First-principles data

* Ti2N2IBr (Pmmn): HSE06 calculated bandgap 0.0 eV
* MgGe2F6 (P21/c): HSE06 calculated bandgap 6.0 eV
* BaGa2Ge2O8 (P21/c): r2SCAN+rVV10 calculated bandgap 4.1 eV
* CaB2S4 (I-4): DD-RSH-CAM calculated bandgap 5.0 eV
* manganese selenate (MnSeO4) (Cmcm): r2SCAN+U calculated bandgap 2.6 eV
* BaBeZnAs2 (P4/nmm): r2SCAN calculated bandgap 0.3 eV
* reidite-type hafnium silicate: HSE06 calculated bandgap 6.7 eV [observed: HfSiO4 (amorphous): band gap = 6.0 eV]
* γ-yttrium disilicate (P21/c): r2SCAN calculated bandgap 5.6 eV
* CsLi3Hg2S4 (I-4m2): G0W0 with spin-orbit coupling calculated bandgap 2.7 eV
* manganese(II) phosphate (Mn3(PO4)2) (Cmce): r2SCAN+U calculated bandgap 3.5 eV
* Mg5CdS6 (P31m): DD-r2SCANH with spin-orbit coupling calculated bandgap 5.1 eV
* Th3N4 (R-3m): r2SCAN calculated bandgap 1.8 eV [observed: band gap = 1.7 eV]